Simulation summary

[r2SCAN meta-GGA] Ag3TaSSe3 in R3m: length of lattice vector a = 8.642 Å, lattice parameter c = 10.99 Å
[DFT (PBEsol)] post-perovskite CaIrO3 (remark: doubtful): atomic volume = 11.1 Å^3/atom [measured: volume 11.29 Å³/atom (2 K, diffraction)]
[DFT-LDA] SnGeO3 in P21/c, Sb substituting for Ge, 1 in 8: calculated max. energy gap near E_F = 0.878 eV, calculated highest occupied to lowest unoccupied eigenvalue gap = 0.000 eV
[GAM] TiGe2 in No. 180, (0001)-oriented surface, 11.3 Å slab: density of states within about 0.2 eV of the Fermi energy = 0.612 states/eV per atom
[HSE06 hybrid DFT] Mo2CoNi2Si4 in No. 164, (11-20)-oriented surface, 5.6 Å slab (remark: doubtful: it includes the strain energy of another functional's geometry): E_surf = 1.99 J m-2
[PBEsol+DMFT] Zr3Cr8Al in No. 156, neutral missing Zr atom (VZr) (next to 12 Cr and 4 Zr), 36-site supercell: largest persistent d-electron local moment in the paramagnet = 0.422 Bohr magnetons, largest unscreened (instantaneous) d-shell local moment = 2.113 Bohr magnetons
[N12] La2Ir2RuNi in No. 12: enthalpy of formation = -0.51 eV atom⁻¹
[r2SCAN meta-GGA] stillwellite-type PbBPO5, neutral O self-interstitial (O(i)), 24-atom simulation cell, with respect to the elemental phases: defect formation energy = 1.56 eV
[r2SCAN+SOC] Sr2Ca2Mg in No. 139, (110)-oriented surface, 5.9 Å slab: E_surf = 0.45 J m-2
[DFT (PBEsol)] Ca2Pd3Sb in No. 194: lowest q = 0 optical phonon frequency ν_opt (minus sign if imaginary) = 59.94 cm-1
[HSE06 hybrid DFT] Ga7AlSb8 in No. 8, Sn replacing Ga (SnGa) (site 5 of 7), 1 in every 21 substituted (remark: doubtful: it includes the strain energy of another functional's geometry): energy of substitution = 1.30 eV
[HSE06 hybrid DFT] PdTl2F6 in No. 225, (110)-oriented surface, 6.0 Å slab: average nearest-neighbor distance = 2.115 Å, geometric slab thickness excluding atomic radii = 5.244 Å, min. internuclear distance = 1.899 Å
[DFT (PBEsol)] MgCd2SeTe2 in C2, neutral Mg vacancy, 24-atom cell, from the pure elements: defect formation energy = 3.07 eV
[r2SCAN+SOC] Au2Ag in No. 62, (100)-oriented surface, 11.6 Å slab (remark: doubtful: the k-mesh, or the interpolation on it, may be too coarse): WF = 4.64 eV
[HISS] Sn2GeSi9 in No. 156, neutral missing Sn atom (VSn) (next to 3 Ge and 1 Si), 48-site supercell: density of states within about 0.4 eV of the Fermi energy = 0.141 states/eV per atom
[r2SCAN meta-GGA] Ta2O5 in Cmmm, Ru substituting for Ta, 1 in 8 (remark: doubtful: differences from other cells or methods may come from unequal k-meshes, smearings or other settings): largest local spin magnetic moment μ_spin = 1.633 Bohr magnetons